[PBEsol] Al5CoNi2Ru2 [No. 99] (remark: without LO-TO splitting): highest-frequency Γ mode without LO–TO splitting = 394 1/cm
[EAM (force field)] Ni2AgCu5 [Pmm2] (remark: without LO-TO splitting): highest-frequency Γ mode without LO–TO splitting = 276 1/cm
[PET-OMAD-S (machine-learned potential)] Rh8Sb2Zr [No. 71] (remark: without LO-TO splitting): highest-frequency Γ mode without LO–TO splitting = 215 1/cm
[PET-OMat-S (machine-learned potential)] Tl2ZrBr6 [C2/m] (remark: without LO-TO splitting): highest-frequency Γ mode without LO–TO splitting = 209 1/cm
[PBEsol] AsBaO6Sb [No. 149] (remark: without LO-TO splitting): highest-frequency Γ mode without LO–TO splitting = 673 1/cm
[r2SCAN] FeIr3Zn2 [No. 65] (remark: without LO-TO splitting): highest-frequency Γ mode without LO–TO splitting = 268 1/cm
[MACE-MPA-0 (machine-learned potential)] Hf3NbCN2 [Imm2] (remark: without LO-TO splitting): highest-frequency Γ mode without LO–TO splitting = 520 1/cm
[PBEsol] La3MgZn4 [No. 166] (remark: without LO-TO splitting): highest-frequency Γ mode without LO–TO splitting = 179 1/cm
[PET-OMAD-S (machine-learned potential)] HgIn4Te3 [No. 13] (remark: without LO-TO splitting): highest-frequency Γ mode without LO–TO splitting = 121 1/cm
[PBEsol] C4Hf5N [No. 87] (remark: without LO-TO splitting): highest-frequency Γ mode without LO–TO splitting = 637 1/cm
[PBEsol] Al4NP3 [No. 160] (remark: without LO-TO splitting): highest-frequency Γ mode without LO–TO splitting = 679 1/cm
[MACE-MPA-0 (machine-learned potential)] AgBiSr2 [No. 225] (remark: without LO-TO splitting): highest-frequency Γ mode without LO–TO splitting = 100 1/cm
[MACE-MPA-0 (machine-learned potential)] Al2CuTi3 [No. 10] (remark: without LO-TO splitting): highest-frequency Γ mode without LO–TO splitting = 316 1/cm
[PBEsol] MoNiO4 [No. 63] (remark: without LO-TO splitting): highest-frequency Γ mode without LO–TO splitting = 907 1/cm; vs measured: MoNiO4 (C2/m): highest zone-centre phonon 961.7 cm⁻¹ (single crystal, 295 K, Raman spectroscopy)
[PBEsol] AgGaO4Zn2 [No. 121] (remark: without LO-TO splitting): highest-frequency Γ mode without LO–TO splitting = 627 1/cm
[MEAM (force field)] Al3Co [No. 194] (remark: without LO-TO splitting): highest-frequency Γ mode without LO–TO splitting = 471 1/cm
[PET-OMat-S (machine-learned potential)] FeCoNi [Pnma] (remark: without LO-TO splitting): highest-frequency Γ mode without LO–TO splitting = 291 1/cm
[PET-OMat-S (machine-learned potential)] Al2CuNi [No. 225] (remark: without LO-TO splitting): highest-frequency Γ mode without LO–TO splitting = 303 1/cm
[PET-OMat-S (machine-learned potential)] RbLiTeCl6 [P312] (remark: without LO-TO splitting): highest-frequency Γ mode without LO–TO splitting = 288 1/cm
[MACE-MPA-0 (machine-learned potential)] Al3PtTi2 [No. 194] (remark: without LO-TO splitting): highest-frequency Γ mode without LO–TO splitting = 434 1/cm
[rVV10] BiSb2Te4 [No. 166] (remark: without LO-TO splitting): highest-frequency Γ mode without LO–TO splitting = 127 1/cm
[EAM (force field)] AlMg4Pd [No. 97] (remark: without LO-TO splitting): highest-frequency Γ mode without LO–TO splitting = 327 1/cm
[PET-OMat-S (machine-learned potential)] Si10Ta2W3 [No. 12] (remark: without LO-TO splitting): highest-frequency Γ mode without LO–TO splitting = 416 1/cm
[PBEsol] CV3 [No. 63] (remark: without LO-TO splitting): highest-frequency Γ mode without LO–TO splitting = 619 1/cm
[PBEsol] LaAu2Ag2 [I4/mmm] (remark: without LO-TO splitting): highest-frequency Γ mode without LO–TO splitting = 154 1/cm
[PBEsol] CrGe2 [No. 62] (remark: without LO-TO splitting): highest-frequency Γ mode without LO–TO splitting = 343 1/cm
[MACE-MPA-0+D3(BJ) (machine-learned potential)] AlO3Sn [No. 162] (remark: without LO-TO splitting): highest-frequency Γ mode without LO–TO splitting = 681 1/cm
[SevenNet-0 (machine-learned potential)] Hg2Se5Zn3 [No. 44] (remark: without LO-TO splitting): highest-frequency Γ mode without LO–TO splitting = 194 1/cm
[PET-OMat-S (machine-learned potential)] As2Pd7Sc [No. 139] (remark: without LO-TO splitting): highest-frequency Γ mode without LO–TO splitting = 225 1/cm
[MACE-MPA-0+D3(BJ) (machine-learned potential)] Ba2In2O5 [No. 12] (remark: without LO-TO splitting): highest-frequency Γ mode without LO–TO splitting = 533 1/cm
[SevenNet-l3i5 (machine-learned potential)] Ca4Mg [No. 114] (remark: without LO-TO splitting): highest-frequency Γ mode without LO–TO splitting = 209 1/cm
[EAM (force field)] Ag2Al3Cu7 [No. 44] (remark: without LO-TO splitting): highest-frequency Γ mode without LO–TO splitting = 280 1/cm